Simulation summary

With DFT-r2SCAN, we obtain for theta-Al2Cu (space group I4/mcm) a lattice constant a of 5.987 Å, a lattice constant c of 4.813 Å, a density of 4.524 g/cm³, a mean distance to the nearest neighbour of 2.504 Å and a mean distance from Al to its 15 nearest neighbours of 2.909 Å. As measured, it has a = 6.067, c = 4.877 Å (theta, tetragonal, diffraction) and a density of 4.42 g/cm³ (khatyrkite, calculated from X-ray cell, natural crystal with minor Zn). With HSEsol, we obtain for a (0001)-oriented surface of RhIr₂ (space group P3̄m1, no. 164) (slab thickness = 19.8 Å) a calculated band gap of 0.00 eV. Calculations on a (010)-oriented surface of TaCuRb₂Se₄ (space group Fddd, no. 70) (slab thickness = 17.3 Å) with PET-OMat-S+D3(BJ) (machine-learned potential) yield a surface energy of 0.37 J/m2. Calculations on a neutral Zr vacancy in CaZr2Pd9 (space group P4/mmm) (24-atom cell, from the pure elements) with DFT-HSE06 (remark: doubtful: it includes the strain energy of another functional's geometry) yield a formation energy of 5.50 eV. Calculations on manganese incorporated on the zirconium sublattice (Mn_Zr) in Zr₂Si (space group I4/mcm, no. 140) (1 in every 16 substituted) with DFT-PBEsol yield a substitution energy of 1.85 eV. With DFT-PBEsol, we obtain for a neutral vacancy on the oxygen sublattice (V_O) in MoYRa₂O₆ (space group Fm3̄m, no. 225) (pure-element reservoirs, 30-atom supercell) a formation energy of 5.89 eV. With DFT-r2SCAN, we obtain for HgCd₂PbSe₄ (space group I4̄2m, no. 121) a formation energy of -0.52 eV/atom. With mBEEF, we obtain for In₄IrCo (space group I422, no. 97) a volume of 20.0 Å³/atom. With DFT-r2SCAN, we obtain for antimony incorporated on the nitrogen sublattice (Sb_N) (site 5 of 5) in ordered In₀.₈Ga₀.₂N (space group R3m, no. 160) (1 in every 15 substituted) a substitution energy of 3.81 eV. Calculations on 9R-RuBaO₃ (space group R3̄m, no. 166) with DFT-r2SCAN yield a formation energy of -2.06 eV/atom. Calculations on SrNiH6 (space group R-3m) with MACE-MPA-0+D3(BJ) (machine-learned potential) yield a bulk modulus of 46 GPa. With DFT-HSE06, we obtain for a (010)-oriented surface of GaZn₅Ca₆ (space group Cmmm, no. 65) (slab thickness = 15.3 Å) a work function of 3.07 eV. With PET-OMat-S (machine-learned potential), we obtain for the (100) surface of Pu2Ni2Sn (space group P4/mbm) (3.5 Å film) (remark: not the ground state) a surface energy of 1.25 J/m2. Calculations on a (100)-oriented surface of La₃B₄ (space group Immm, no. 71) (slab thickness = 4.8 Å) with DFT-PBEsol yield a density of states within about 0.2 eV of the Fermi level of 0.655 states/eV per atom. With PET-OMAD-S (machine-learned potential), we obtain for Ga₂AlIr₂La₂ (space group Cm, no. 8) a bulk modulus of 102 GPa. With DFT-HSE06, we obtain for a neutral vacancy on the gallium sublattice (V_Ga) in GaZnMg (space group C2/m, no. 12) (24-atom simulation cell) (remark: doubtful: a label or description may not fit the structure that was computed) a density of states within about 0.4 eV of the Fermi level of 0.260 states/eV per atom. With MS-PBEl, we obtain for a neutral vacancy on the platinum sublattice (V_Pt) (5-fold site) in SnPt₃La₂Si₄ (space group P4̄m2, no. 115) (30-atom simulation cell) a density of states within about 0.4 eV of the Fermi level of 0.327 states/eV per atom. Calculations on a two-dimensional crystal of UO₂F₂ (space group R3̄m, no. 166) (3-layer) with rVV10 yield a cleavage energy of 0.26 J/m2. With MACE-MPA-0 (machine-learned potential), we obtain for AlAgMg₂Se₄ (space group I4̄2m, no. 121) an elastic constant C44 of 23.41 GPa, a Poisson's ratio (Hill average) of 0.342, a longitudinal speed of sound in a polycrystal of 4.234 km/s, a transverse speed of sound in a polycrystal of 2.075 km/s and an elastic Debye temperature of 233.7 K. Calculations on Bi₈Se₅Cl (space group Cm, no. 8) (dopants on nearby sites) with rSCAN (remark: doubtful: it includes the strain energy of another functional's geometry) yield an interaction energy of the pair (negative for attraction) of -0.045 eV. With DFT (LDA), we obtain for iodine incorporated on the selenium sublattice (I_Se) (site 2 of 5) in Sn₃Ti₂Se₁₀ (space group P1̄, no. 2) (1 in every 20 substituted) a density of states within about 0.4 eV of the Fermi level of 0.356 states/eV per atom. With HSE12s, we obtain for a (110)-oriented surface of GaZn₄Ba₅ (space group P4/mmm, no. 123) (slab thickness = 5.6 Å) a calculated band gap of 0.00 eV. Calculations on NiFe3Co3 (space group Fmm2) with PBEsol+DMFT yield a largest lasting moment of a d shell in the paramagnet of 2.072 μB and a largest instantaneous moment of a d shell of 2.486 μB. With DFT-r2SCAN, we obtain for Zn substituting for Ni (11-fold site) in CaNi6As4 (space group P-6m2) (1 in 18) a substitution energy of 0.69 eV.